Simulation summary

Pd4Al3 (Immm)
functional: DFT-HSE06
density of states N(E) averaged over approximately EF ± 0.4 eV: 0.293 states/eV per atom

Ta2V3 (Fmmm, no. 69), at 12 GPa
functional: DFT-r2SCAN
unit-cell parameter a: 3.118 angstrom
cell length b: 4.463 angstrom
lattice parameter c: 20.74 angstrom
mass density: 11.84 g/cc
mean NN distance: 2.505 angstrom
min. Ta–1NN distance: 2.648 angstrom

AgLaY (Cmcm, no. 63)
functional: DFT-r2SCAN
electron-phonon coupling strength λ: 0.643
electron MFP at 300 K: 2.537 nm

Ca2NiSbO6 (Fm-3m, no. 225)
functional: HSE12
computed bandgap: 0.00 eV

ZrMoN2 (P-6, no. 174)
functional: PET-OMAD-S (machine-learned potential)
ΔHf: -1.18 eV per atom

Cd3Sn3BiAs2Sb3 (Cm)
functional: PET-OMAD-S (machine-learned potential)
ΔHf: 0.02 eV per atom

BaWSe4 (I41/amd)
functional: LAK
computed bandgap: 1.29 eV

BaAlSb2O8 (P-3m1, no. 164)
functional: DFT-HSE06
density of states N(E) averaged over approximately EF ± 0.4 eV: 0.603 states/eV per atom

Sn2Ge3S2Se3 (R3m), at 1 GPa
functional: PET-MAD-S 1.6 (machine-learned potential)
remark: without LO-TO splitting
highest-frequency Γ mode without LO–TO splitting: 267 cm⁻¹

BaCu3O4 (Cmmm, no. 65), +4.5% uniaxial strain along [001]
functional: DFT-r2SCAN
volume per atom: 15.5 Å^3/atom
experiment: unstrained BaCu3O4 (Cmmm): volume = 14.97 Å³/atom (diffraction)

LaNiZnGe2 (I-4m2)
functional: DFT-r2SCAN
mass density: 7.459 g/cc
mean NN distance: 2.617 angstrom
unit-cell parameter a: 4.186 angstrom
lattice parameter c: 10.37 angstrom
average distance from the Ni site to its 4 nearest neighbors: 2.464 angstrom

Mg2PtO4 (Cmmm, no. 65)
functional: evGW0@r2SCAN
computed bandgap: 4.54 eV

Y2ScCu3 (P4/mmm)
functional: PET-OMAD-S (machine-learned potential)
Voigt–Reuss–Hill shear modulus: 35.56 GPa
Hill Young's modulus EH: 92.55 GPa
elastic tensor component C11: 115.4 GPa
elastic tensor component C12: 58.48 GPa
elastic tensor component C13: 57.55 GPa
elastic tensor component C33: 120.9 GPa

NbRhGe (F-43m, no. 216), +1.5% uniaxial strain along [110]
functional: DFT-r2SCAN
mass density: 8.454 g/cc
mean NN distance: 2.568 angstrom
min. Ge–1NN distance: 2.570 angstrom
maximum distance from Ge to its first-shell neighbors: 2.586 angstrom
mean ε_trans: -0.451 %

ordered Ta0.5Nb0.5W5 (P-1, no. 2)
functional: DFT-PBEsol
volume per atom: 15.9 Å^3/atom

ordered Hf0.5Ti0.5Rh3 (P4/mmm, no. 123)
functional: DFT-PBEsol
bulk modulus K: 253 GPa

HfSeH2 (R-3m), -3% biaxial strain in the (0001) plane, other dimensions held
functional: rVV10
remark: without LO-TO splitting
highest-frequency Γ mode without LO–TO splitting: 1446 cm⁻¹

CeCo2P2 (I4/mmm, no. 139)
functional: DFT-PBEsol
spin polarisation in the vicinity of the Fermi level: -15.33 %
maximum spin magnetic moment on a single atom: 0.658 μB

W2CSi (Imm2, no. 44)
functional: DFT-PBEsol
density of states N(E) averaged over approximately EF ± 0.2 eV: 0.286 states/eV per atom
average Fermi velocity: 4.554 10⁵ m/s
Voigt–Reuss–Hill shear modulus: 132.1 GPa
Hill Young's modulus EH: 335.6 GPa
free-carrier plasma energy averaged over all directions: 3.771 eV
ρ × λ (directional average): 18.77 10⁻¹⁶ Ω m²

ordered Hg0.75Zn0.25Se0.5Te0.5 (R3m, no. 160)
functional: Stillinger-Weber (force field)
lowest Γ-point phonon frequency excluding acoustic modes (imaginary reported as negative): 29.08 cm⁻¹

LiAgAl2Se3Te (P1, no. 1)
functional: DFT-PBEsol
Voigt–Reuss–Hill shear modulus: 17.13 GPa
Hill Young's modulus EH: 45.62 GPa
largest normal-mode wavenumber at the simulation cell's Brillouin-zone center: 360.2 cm⁻¹
mixing energy relative to Li2Al2Se3Te and Ag2Al2Se3Te in the C2 structure: -3.273 meV per atom
νH: 0.331
aggregate compressional wave velocity VP: 3.904 km s⁻¹

AlBr2 (C2/m, no. 12)
functional: DD-RSH-CAM
computed bandgap: 5.09 eV

tetragonal perovskite strontium hafnate, +2% biaxial strain in the (001) plane
functional: DFT-PBEsol
volume per atom: 13.9 Å^3/atom

CaIrCoSi2 (I-4m2, no. 119)
functional: PET-OMat-S (machine-learned potential)
Voigt–Reuss–Hill shear modulus: 81.10 GPa
Hill Young's modulus EH: 200.5 GPa
elastic tensor component C11: 235.0 GPa
elastic tensor component C12: 86.83 GPa
elastic tensor component C13: 74.41 GPa
elastic tensor component C33: 202.0 GPa